| crystal | symmetry | case | method | remark | result | lab value |
|---|---|---|---|---|---|---|
| (100)-oriented α-cristobalite-like carbon dioxide surface | - | 10.2-Å-thick slab | HSE03 | - | calculated VBM–CBM gap 6.93 eV | - |
| Sn2Si3Ge5 | No. 5 | neutral missing tin atom, supercell of 30 atoms | GGA-PBEsol | - | average nearest-neighbor outward relaxation at the defect site -0.465 Å; largest host-atom relaxation distance 0.566 Å | - |
| (110)-oriented B1 indium phosphide surface | - | 5.9-Å-thick slab | GGA-PBE | - | workfunction 4.66 eV | InP (F-43m): work function = 4.65 eV ((110) face) |
| Al5P4As | No. 160 | neutral missing aluminum atom (site 3 of 5), 30-atom simulation cell, with respect to the elemental phases | GGA-PBE | doubtful: it includes the strain energy of another functional's geometry | ΔEf 4.88 eV | - |
| zinc nickel indium oxide ZnNiIn4O8 | No. 216 | - | GGA-PBEsol | - | D(E) averaged from about 0.4 eV below to about 0.4 eV above EF 0.220 states/eV per atom; spin polarization around the Fermi energy -97.79 %; max. atomic spin moment ms 1.556 μB; energy of mixing ΔE_mix (reference states: ZnIn2O4 and NiIn2O4, both in space group Fd-3m) 0.177 meV per atom | - |
| MnP-type WP | Pnma | (100) surface, 11.4 Å film | PET-MAD-S 1.6 (machine-learned potential) | - | surface formation energy 2.45 J m⁻² | - |
| w-indium nitride | - | sulfur replacing nitrogen, 12.5% S substitution | GGA-PBEsol | - | a 3.610 Å; cell parameter along the c axis 5.894 Å; avg. dopant–NN distance (4 neighbors) 2.483 Å; relative variation of the volume per atom 7.544 % | - |
| silica | - | (001) slab, thickness ~9 Å, S replacing the outermost O atoms | HSEsol | - | IP 7.93 eV | - |
| Cs3HBr2 | No. 187 | - | HSE06@PBE | - | calculated Eg^dir 3.952 eV | - |
| MgHgZn2Te4 | P-4m2 | V substituting for Zn, 1 in 8 | GGA-PBE | doubtful: the k-mesh, or the interpolation on it, may be too coarse | net μ_spin per cell 2.924 μB | - |
| TiNiSi2 | Pmn21 | (100) surface, 5.7 Å film | revPBE | - | workfunction 4.31 eV | - |
| In4Al2PSb5 | P3m1 | Te substituting for Sb (site 1 of 5), 1 in 15 | GGA-PBEsol | - | a 4.451 Å; cell parameter along the c axis 21.95 Å; avg. dopant–NN distance (4 neighbors) 2.854 Å; relative variation of the volume per atom 0.766 % | - |
| beryllium zinc sulfide BeZn2S3 | No. 156 | (11-20) surface, 3.7-Å-thick slab | LAK | - | IP 6.72 eV | - |
| Al2Ru | Fm-3m | (110) surface, 6.1 Å film | DFT-LDA | - | average nearest-neighbour interatomic distance 2.449 Å; extent of the slab's atomic coordinates along the surface normal 4.175 Å; shortest interatomic distance 2.428 Å | - |
| hexagonal gallium telluride | - | 2D form, 4 monolayers | PBEsol+D3(BJ) | - | calculated VBM–CBM gap 0.37 eV | GaTe (P63/mmc): smallest direct gap = 1.45 eV (film, optical transmission) |
| lanthanum manganese silicide LaMnSi | No. 129 | - | GGA-PBEsol | - | a 3.986 Å; cell parameter along the c axis 7.430 Å; volumetric mass density 6.243 g/cc; average nearest-neighbour interatomic distance 2.597 Å; average nearest-neighbor distance around Mn (CN = 4) 2.381 Å | a = 4.181 Å |